First-principles data

willemite-II Si₃N₄, V_N⁰, 28-atom cell / r2SCAN / total spin moment per cell 1 μ_B / maximum local spin moment 0.105 μ_B
trigonal ordered SnS₁.₅Te₀.₅ [P3m1, trigonal], V_S⁰ (site 1 of 3), 24-atom cell / PBE+D3(BJ) / average outward relaxation of the first-neighbor shell around the defect 0.025 Å / max. displacement of host atoms 0.653 Å
rhombohedral ordered ZnS₀.₆Se₀.₄ [R3m, rhombohedral], (112̄0) facet, 7.9 Å film / PBE / mean nearest-neighbor separation 2.327 Å / separation of the film's two opposite outermost atomic planes 6.451 Å / shortest nearest-neighbor distance 2.272 Å
delta-WN [P6̄m2, hexagonal], (112̄0) facet, 5.7 Å film / PBE (remark: doubtful) / electronic density of states near the Fermi level (within about 0.2 eV) 0.354 states/eV per atom
SnPtSe₃S, sheet / HSE06 / valence band maximum below the vacuum level 6.10 eV
SnGeSi4N8 [Pm], C substituting for N (site 3 of 8), 1 in 16 / PBE (remark: doubtful) / substitution energy E_sub 3.18 eV
orthorhombic KNaTe [Pnma, orthorhombic], (001) facet, 18.8 Å film / PBE0@PBE / valence band maximum below the vacuum level 4.50 eV
trigonal CoPdNi [P3m1, trigonal], Ag_Ni, 25% Ag / PBEsol / electronic density of states near the Fermi level (within about 0.4 eV) 1.187 states/eV per atom / spin polarisation in the vicinity of the Fermi level -67.42 % / total spin moment per cell 10.11 μ_B / maximum local spin moment 1.831 μ_B
trigonal ordered Ge₀.₆₂₅Si₀.₃₇₅ [P3m1, trigonal], Ga_Ge (site 4 of 5), 1 in 45 / r2SCAN (remark: doubtful) / substitution energy E_sub 0.13 eV
monoclinic TiPdSi₂ [P2₁/m, monoclinic], (010) facet, 7.0 Å film / WC / E_vac − EF 4.40 eV
rhombohedral NiSe, (112̄0) facet, 19.7 Å film / PBEsol / electronic density of states near the Fermi level (within about 0.2 eV) 0.518 states/eV per atom
YNbO4 [P2/c], (001) surface, 7.9 Å film / PBEsol / calculated Eg 3.56 eV; vs observed: YNbO4 (C2/c): optical gap = 4.4 eV (at an unstated temperature, from Tauc plots of transmittance, on a single crystal)